Simulation summary

We ran DFT (r2SCAN) on TaNb2P3 (P2/m) and found that its atomic volume is 16.3 Å^3/atom.
When W$_{5}$Co$_{3}$Pt$_{2}$ (P4/mmm, #123) is calculated with MACE-MPA-0 (machine-learned potential), the bulk modulus B$_{0}$ is 312 GPa.
We ran MACE-MPA-0 (machine-learned potential) on TiZrO4 (Cmmm) (at 5 GPa) and found that its Voigt–Reuss–Hill shear modulus is 94.22 GPa and its isotropic Young's modulus in the Voigt–Reuss–Hill (VRH) scheme is 248.2 GPa. When TiZrO4 (alloy, Pbcn) is measured, the Young's modulus is 161 GPa (impulse excitation on ceramics of several porosities).
When ceria (CeO$_{2}$) (Fm$\bar{3}$m, #225) (+0.5% equibiaxial strain in (111)) is calculated with DFT-PBEsol, the atomic volume is 13.2 Å^3/atom. Experiment gives unstrained CeO2 (Fm-3m) a volume of 13.20 Å³/atom (diffraction).